First-principles data

PBE+D3(BJ) run on monoclinic Re4S3Se3Te2 [Pm] finished: enthalpy of formation = -0.2 eV atom⁻¹
DFT-PBEsol run on orthorhombic Fe3Pt2Ni3 [Pmmm], ε_biax = -1% in the (010) plane finished: magnetic moment per atom = 1.4 μ_B/atom
TPSS run on tetragonal LiInO2 [P4/mmm], relaxed from P4mm (remark: doubtful: it includes the strain energy of another functional's geometry) finished: enthalpy of formation = -1.4 eV atom⁻¹
DFT-PBEsol run on 33R-SiC [R3m], -0.8% uniaxial strain along [0001] finished: V/N = 10 Å3/atom [observed: unstrained SiC (P3m1): volume = 10.33 Å³/atom (diffraction)]
DFT-PBEsol run on orthorhombic CoRuGeSi [Pmn2_1] finished: density of states within about 0.2 eV of the Fermi energy = 0.570 states/eV per atom, spin polarisation near the Fermi level = -12.50 %, max. atomic spin moment m_s = 0.441 μB
RPBE run on MoSe2, 2D sheet, +0.5% in-plane biaxial strain finished: E_strained − E_unstrained = 0.597 meV per atom, avg. in-plane σ_2D (tension > 0) = 0.592 N/m
DFT-PBE run on ZrSiO4 [P-421m] (remark: doubtful: it includes the strain energy of another functional's geometry) finished: enthalpy of formation = -2.8 eV atom⁻¹ [observed: ZrSiO4 (I41/amd): formation enthalpy = -2034 kJ/mol, or -3.514 eV per atom]
SevenNet-l3i5 (machine-learned potential) run on Na3AuO3 [P42/mnm] finished: V/N = 15 Å3/atom
rSCAN run on orthorhombic PtSn4 [Ccce], ε_biax = +1.5% in the (001) plane (remark: doubtful) finished: density of states within about 0.2 eV of the Fermi energy = 0.325 states/eV per atom, E_strained − E_unstrained = 3.557 meV per atom
DFT-PBEsol run on Al [Fm-3m] finished: elastic constant C44 = 38.52 GPa, Poisson's ratio from the Hill-averaged bulk and shear moduli = 0.318, polycrystalline longitudinal elastic wave velocity v_l = 6.831 km s⁻¹, v_t (polycrystal) = 3.527 km s⁻¹, Debye temperature Θ_D from the average sound velocity = 464.4 K [observed: C44 = 28.5 GPa (single crystal, 293 K, ultrasonic), Poisson's ratio = 0.34 (face-centered cubic), longitudinal speed of sound = 6300 m/s (mean value), transverse speed of sound = 3143 m/s (direct shear wave propagation), Debye temperature = 428 K (low-temperature value)]
DFT (LDA) run on monoclinic ordered InSe0.25S0.75 [Pm] finished: V/N = 23 Å3/atom
DFT (LDA) run on SnHgSe2, 2D sheet finished: calculated energy gap = 1.3 eV
DFT-PBEsol run on trigonal InGa4ScN6 [P3m1] finished: CBM effective mass = 0.18 m0
PBE+D3 run on KCaCO3F [P-6m2], -1.2% biaxial strain in the (0001) plane finished: calculated lowest direct bandgap = 4.526 eV
DFT-PBEsol run on monoclinic ordered WGe0.25Si1.75 [Pm], +1.6% equibiaxial strain in (001), other strain components zero finished: density of states within about 0.4 eV of the Fermi energy = 0.165 states/eV per atom
GFN1-xTB (tight binding) run on monoclinic ordered Sn0.5Ge0.25Si0.25 [Cm], +0.8% [100] uniaxial strain finished: E_strained − E_unstrained = 0.385 meV per atom, uniaxial stress σ (positive in tension) = 0.553 GPa
DFT-r2SCAN run on NiGe2 [Cmce], -1% biaxial strain in the (001) plane (remark: doubtful) finished: E_strained − E_unstrained = 2.470 meV per atom
MACE-MPA-0 (machine-learned potential) run on hexagonal MnSe [P6_3/mmc], +1.5% equibiaxial strain in (10-10), other strain components zero finished: E_strained − E_unstrained = 3.648 meV per atom, average of the two in-plane principal stresses (tension taken as positive) = 1.901 GPa
DFT-PBE run on Ta5Nb5Si6 [I-4], +1.6% biaxial strain in the (001) plane finished: a = 6.681 Å, c = 11.79 Å, density = 9.706 g cm⁻³, mean nearest-neighbour distance = 2.594 Å, shortest Nb nearest-neighbour distance = 2.605 Å, longest Nb–neighbour distance in the first coordination sphere = 3.268 Å
HSE06@PBE run on W2SSe3 [P-3m1], at 0.5 GPa finished: calculated energy gap = 1.0 eV
PET-OMAD-S (machine-learned potential) run on tetragonal ReRh [P4/mmm] finished: elastic constant C44 = 213.2 GPa, Poisson's ratio from the Hill-averaged bulk and shear moduli = 0.262, polycrystalline longitudinal elastic wave velocity v_l = 5.743 km s⁻¹, v_t (polycrystal) = 3.260 km s⁻¹, Debye temperature Θ_D from the average sound velocity = 448.4 K
DFT-PBEsol run on antifluorite Mg2Sn [Fm-3m] finished: V/N = 25 Å3/atom [observed: volume = 25.73 Å³/atom (diffraction)]
rev-vdW-DF2 run on tetragonal CdSnO2 [P4mm] finished: V/N = 17 Å3/atom
r2SCAN+rVV10 run on WTi3Si3Ge [Pm], +2.4% biaxial strain in the (001) plane, other dimensions held finished: density of states within about 0.2 eV of the Fermi energy = 0.520 states/eV per atom